DFT results

When cubic CaSc<sub>2</sub>O<sub>4</sub> (calcium scandium oxide) [Fd-3m] is calculated with G0W0 from r²SCAN, the theoretical electronic energy gap E<sub>g</sub> in the G0W0 approximation is 6.58 eV.
We ran G0W0 from r²SCAN on tetragonal Cs<sub>2</sub>TeO<sub>2</sub>F<sub>4</sub> [I4/mmm] and found that its theoretical electronic energy gap E<sub>g</sub> in the G0W0 approximation is 7.20 eV.
When Y1.5In0.5O3 (alloy, Ia-3) is measured, the band gap is 4.7 eV (film, UV-vis transmission). When cubic Y<sub>3</sub>InO<sub>6</sub> (yttrium indium oxide) [Ia-3] is calculated with G0W0 from r²SCAN, the theoretical electronic energy gap E<sub>g</sub> in the G0W0 approximation is 4.52 eV.
As measured, BeO (P63mc) has a band gap of 10.6 eV. We ran G0W0 from r²SCAN on wurtzite BeO [P6<sub>3</sub>mc] and found that its theoretical electronic energy gap E<sub>g</sub> in the G0W0 approximation is 11.23 eV.
When orthorhombic CaAlO(BO<sub>3</sub>) [Ccc2] is calculated with G0W0 from r²SCAN, the theoretical electronic energy gap E<sub>g</sub> in the G0W0 approximation is 8.04 eV.
As measured, Ca2MgSi2O7 (P-421m) has an optical gap of 7.0 eV (roughly, between 10 K and room temperature, from the excitation spectra of Eu²⁺). We ran G0W0 from r²SCAN on Ca2MgSi2O7 [P-421m] and found that its theoretical electronic energy gap E<sub>g</sub> in the G0W0 approximation is 7.72 eV.
We ran G0W0 from r²SCAN on wurtzite MgS [P63mc] and found that its theoretical electronic energy gap E<sub>g</sub> in the G0W0 approximation is 5.62 eV.
We ran G0W0 from r²SCAN on orthorhombic Pb<sub>2</sub>O(CO<sub>3</sub>) [P2<sub>1</sub>2<sub>1</sub>2<sub>1</sub>] and found that its theoretical electronic energy gap E<sub>g</sub> in the G0W0 approximation is 5.11 eV.
When orthorhombic LuAlO<sub>3</sub> (lutetium aluminum oxide) [Pnma] is calculated with G0W0 from r²SCAN, the theoretical electronic energy gap E<sub>g</sub> in the G0W0 approximation is 8.81 eV.
We ran G0W0 from r²SCAN on orthorhombic AlSiCN [Pmc2<sub>1</sub>] and found that its theoretical electronic energy gap E<sub>g</sub> in the G0W0 approximation is 3.37 eV.
When triclinic W<sub>3</sub>TeO<sub>12</sub> [P1] is calculated with G0W0 from r²SCAN, the theoretical electronic energy gap E<sub>g</sub> in the G0W0 approximation is 3.58 eV.
In experiments on SrBi2Ta2O9 (Cmc21), the band gap is 3.94 eV (photoconductivity). When Aurivillius-phase SrBi<sub>2</sub>Ta<sub>2</sub>O<sub>9</sub> [Cmc2<sub>1</sub>] (against: CdTe) is calculated with G0W0 from r²SCAN, the theoretical electronic energy gap E<sub>g</sub> in the G0W0 approximation is 4.13 eV.
We ran G0W0 from r²SCAN on tetragonal AgBiOTe [P4/nmm] and found that its theoretical electronic energy gap E<sub>g</sub> in the G0W0 approximation is 0.64 eV.
When tetragonal SrAu<sub>2</sub>O<sub>4</sub> (strontium gold oxide) [I4<sub>1</sub>/a] is calculated with G0W0 from r²SCAN, the theoretical electronic energy gap E<sub>g</sub> in the G0W0 approximation is 3.35 eV.
When orthorhombic YAlN<sub>2</sub> (yttrium aluminum nitride) [Pna2<sub>1</sub>] is calculated with G0W0 from r²SCAN, the theoretical electronic energy gap E<sub>g</sub> in the G0W0 approximation is 3.89 eV.
We ran G0W0 from r²SCAN on trigonal BaSb<sub>2</sub>O<sub>6</sub> [P-31m] and found that its theoretical electronic energy gap E<sub>g</sub> in the G0W0 approximation is 5.71 eV.